HSE06@PBE gives the (11-20) surface plane of GaAlN2 in P3m1 (thickness t = 9.4 Å) an ionisation energy of 6.7 eV.

DFT-PBEsol gives the (1 0 0) surface plane of KLiZnS2 in I-4m2 (thickness t = 3.9 Å) an ionisation energy of 4.8 eV.

HSE06@PBE gives the (110) surface of zinc-blende ZnSe in F-43m (10.0 Å film) an ionisation energy of 6.3 eV. Experimentally, it has an ionisation energy of 6.82 eV ((110) face, photothreshold).

DFT-HSE06 predicts that the (0 0 1) surface plane of rock-salt lead monotelluride (thickness t = 19.7 Å) has an ionisation energy of 5.0 eV. Experiment gives PbTe (Fm-3m) an ionisation energy of 5 eV (photoemission threshold).

HSE06@PBE gives a two-dimensional (2D) nanosheet of Ga2SeS in R3m (1 layer thick) (remark: doubtful) an ionisation energy of 6.4 eV.

HSE06@PBE predicts that the (1 1 0) surface plane of Ga2AlAs3 in Cmc21 (thickness t = 11.8 Å) has an ionisation energy of 5.5 eV.

HSE06@PBE predicts that the (1 0 0) surface plane of Ga2PAs in Pmn21 (thickness t = 5.9 Å) has an ionisation energy of 5.6 eV.

WC gives the (110) surface of half-Heusler TiCoSb in F-43m (12.5 Å film) an ionisation energy of 4.4 eV.

DFT (LDA) predicts that a sheet of SnF4 in I4/mmm (3 layers) has an ionisation energy of 11.0 eV.

DFT-r2SCAN predicts that the (0001) surface plane of Na3As-type trirubidium arsenide (thickness t = 21.8 Å) has an ionisation energy of 1.9 eV.

DFT (LDA) gives a two-dimensional (2D) nanosheet of Mo2SeTe3 in P21/m (2L) an ionisation energy of 4.7 eV.

revPBE gives the (0 0 1) surface plane of rutile titanium(IV) oxide in P42/mnm (thickness t = 5.9 Å) an ionisation energy of 6.7 eV. Experiment gives it an ionisation energy of 7.36 eV (single crystal, (001) face, photoelectron spectroscopy).

HSE06@PBE predicts that the (0 0 1) surface plane of rock-salt yttrium(III) nitride (thickness t = 7.4 Å) has an ionisation energy of 3.9 eV.

DFT (LDA) predicts that a two-dimensional (2D) nanosheet of MoSeTe in R3m (1 layer thick) (remark: doubtful) has an ionisation energy of 5.7 eV.

DFT-r2SCAN predicts that the (111) surface of cubic K2PtBr6 in Fm-3m (17.3 Å film) has an ionisation energy of 6.5 eV.

DFT-r2SCAN gives a sheet of CrSiTe3 in R-3 (1 layer) an ionisation energy of 5.1 eV.

DFT-PBEsol predicts that a two-dimensional (2D) nanosheet of Bi2Sb2SeTe5 (remark: doubtful) has an ionisation energy of 5.1 eV.

MS2 gives the (100) surface of NaTaO3 in Cmcm (7.2 Å film) an ionisation energy of 7.6 eV.

DFT (LDA) gives the (11-20) surface of Zn2SSe in P3m1 (9.9 Å film) an ionisation energy of 5.9 eV.

DFT (LDA) predicts that a two-dimensional (2D) nanosheet of HfZrN2I2 in R3m (3L) (remark: doubtful) has an ionisation energy of 4.8 eV.

DFT-PBEsol predicts that the (110) surface of Y2Sc3N5 in I4/mmm (7.0 Å film) has an ionisation energy of 3.2 eV.

DFT-r2SCAN predicts that the (110) surface of AgTaS3 in Cmcm (6.5 Å film) has an ionisation energy of 5.6 eV.

optB88-vdW predicts that a two-dimensional (2D) nanosheet of rucklidgeite (PbBi2Te4) (2L) has an ionisation energy of 5.3 eV.

r2SCAN+rVV10 gives the (0 1 0) surface plane of Ga2AlAsSb2 in Imm2 (thickness t = 8.6 Å) an ionisation energy of 4.9 eV.

DFT (LDA) predicts that the (11-20) surface plane of PbSnSSe in R3m (thickness t = 6.4 Å) has an ionisation energy of 4.6 eV.

DFT-PBE gives the (11-20) surface plane of Sn3C2Ge in P3m1 (thickness t = 3.8 Å) an ionisation energy of 4.8 eV.

DFT-PBE predicts that the (1 1 0) surface plane of ZnTe (zinc telluride) (thickness t = 6.6 Å) has an ionisation energy of 5.3 eV. In experiments on it, the ionisation energy is 5.76 eV ((110) face).

DFT-HSE06 gives the (1 1 0) surface plane of thortveitite-type magnesium diarsenate (thickness t = 15.5 Å) an ionisation energy of 8.9 eV.

HSE06@PBE predicts that the (11-20) surface plane of PbSnSeTe in R3m (thickness t = 6.7 Å) has an ionisation energy of 4.7 eV.

DFT-r2SCAN gives the (10-10) surface plane of AlN (aluminium nitride) (thickness t = 10.8 Å) an ionisation energy of 5.9 eV. In experiments on AlN (P63mc), the ionisation energy is 9.5 eV (air-exposed epitaxial film, unchanged after sputter and anneal, synchrotron ARUPS).

DFT-PBEsol predicts that a two-dimensional (2D) nanosheet of SnGeS2 in Pmc21 (2L) (remark: doubtful) has an ionisation energy of 5.0 eV.

DFT (LDA) gives a two-dimensional (2D) nanosheet of SnSSe in C2/m (1 layer thick) an ionisation energy of 6.3 eV.